Simulation summary

| crystal | space group | case | method | remark | magnetic moment [μB/atom] | measured |
|---|---|---|---|---|---|---|
| PdCo₂Fe | P6̄m2 | - | LAK | - | 1.71 | - |
| Mg2Cr2Ta2O9 | C2/c | - | PBE+U | - | 0.53 | - |
| Co₄Fe | C2/m | ε_[100] = +3%, uniaxial | optB88-vdW | - | 1.78 | unstrained Fe0.2Co0.8 (alloy): saturation moment per atom 1.95 μB |
| CrRbF₄ | P4/mbm | - | PBE+U | - | 0.00 | - |
| CrPtO₂ | R3̄m | - | r2SCAN | not the ground state | 0.73 | - |
| TiSiN | I4₁md | biaxially strained by +1.6% in the (001) plane | r2SCAN | - | 0.31 | - |
| CoMo₂ | Fm3̄m | - | PBE | not the ground state; doubtful | 0.10 | - |
| NiPtCoFe | Pmmm | - | r2SCAN | - | 1.55 | Fe0.25Co0.25Ni0.25Pt0.25 (alloy, Fm-3m): saturation moment per atom 1.464 μB (magnetization isotherm at 50 K) |
| CuCoTe₃ | C2/m | biaxially strained by +1% in the (001) plane | rev-vdW-DF2 | - | 0.12 | - |
| manganese(II) sulfide | P6₃/mmc | -2.4% strain along [112̄0], no Poisson relaxation | PBE | - | 0.00 | - |
| hexagonal gadolinia | - | biaxially strained by +1% in the (0001) plane | LDA (VWN) | - | 2.80 | - |
| Nb₂VScO₈ | C222 | lattice parameters set to ScAlNb₂O₈ values | PBEsol | - | 0.14 | - |
| FeAg₃P₂O₈ | C2/m | - | PBE+U | - | 0.00 | - |
| MnSbO₄ | C222₁ | - | r2SCAN | - | 0.67 | - |
| Ni₃Pd | P4/mmm | - | PBE | - | 0.57 | Ni0.75Pd0.25 (alloy, Fm-3m): saturation moment per atom 0.59 μB |
| FeMgO₂ | P4/mmm | - | LDA | - | 0.65 | - |
| VLi₂Te₂ | P4̄m2 | - | PBE | - | 0.60 | - |
| BFN | P4/mmm | - | PBE | - | 0.42 | - |
| LuNiBi | F-43m | on the lattice of LuNiSb | LDA | - | 0.00 | - |
| double perovskite Sr2FeCoO6 | Fm-3m | - | PBE+U | - | 0.63 | SrFe0.5Co0.5O3 (alloy, Pm-3m): saturation moment per atom 0.6 μB |
| iron | I4/mmm | +2% (001) biaxial strain, out-of-plane dimension fixed | vdW-DF-C09 | - | 0.00 | Fe (bct, I4/mmm): saturation moment per atom 2.2 μB (40 K, 0.8 nm film on MgO(001), Au capped, polarised neutron reflection) |
| CoPd | R-3m | +1% uniaxial strain along [0001] | PBEsol | - | 1.08 | unstrained CoPd (Fm-3m): saturation moment per atom 1.16 μB (extrapolated to 0 K and infinite field, magnetic induction) |
| CuVCl₂F | C2/m | under 1.5 GPa | HSE06 | - | 0.00 | - |
| SnVS₄ | - | two-dimensional structure, lattice parameters set to VSnSe₄ values | PBE | doubtful | 0.13 | - |
| B2 iron rhodium | Pm3̄m | - | PBE | - | 2.11 | saturation moment per atom 1.85 μB (CsCl-type, polycrystal, 52.0 at.% Rh; high-temperature ferromagnetic phase, extrapolated to 0 K, magnetization) |
| Zr2Ni3Ga | P63/mmc | - | PBE | - | 0.00 | - |
| cesium titanium trichloride | P6₃/mmc | - | PW91 | doubtful | 0.24 | - |
| FeCuOTe | P3m1 | - | PBE | not the ground state | 1.01 | - |
| MnCrAgO₄ | Cmcm | - | PBE+U | - | 0.86 | - |
| HFeO₂ | Cmcm | relaxed from Cmcm | PBE | - | 1.08 | - |
| SnVO₄ | Cmmm | +1.2% [100]/[001] shear strain | AM05 | - | 0.17 | - |
| MnCaSe₃ | I4/m | - | PBEsol | not the ground state; doubtful: the cell's symmetry or starting geometry may have kept it from a lower structure | 0.00 | - |